Computed values

lutetium disilicate [Fd3̄m], +1% strain applied along the [110] axis
functional: r²SCAN
density ρ: 7.917 g/cm³
mean distance to the closest neighbouring atom: 1.882 angstrom
minimum first-shell coordination distance d_min of Si: 1.809 angstrom
largest Si–ligand distance in the first coordination shell: 1.832 angstrom
average transverse strain: -0.245 %
measured: unstrained Lu2Si2O7 (type C (monoclinic), C2/m): density = 6.1 g/cm³ (powder, X-ray density)

Ruddlesden-Popper Sr2TiO4 [I4/mmm], -2% biaxial strain in the (110) plane
functional: PW91
remark: doubtful
conduction-band effective mass: 0.61 m_e

CdMgTe₂ [P4/mmm]
functional: PBEsol
density ρ: 6.124 g/cm³
mean distance to the closest neighbouring atom: 2.982 angstrom
a-axis length: 4.217 angstrom
unit cell dimension c: 5.976 angstrom
mean bond length between the Mg site and its 6 nearest neighbours: 2.984 angstrom

h-scandium(III) nitride, wurtzite starting geometry
functional: PET-OMAD-S (machine-learned potential)
K0: 163 GPa
measured: ScN (Fm-3m): bulk modulus = 221 GPa (powder, synchrotron XRD in a diamond anvil cell to 53.9 GPa)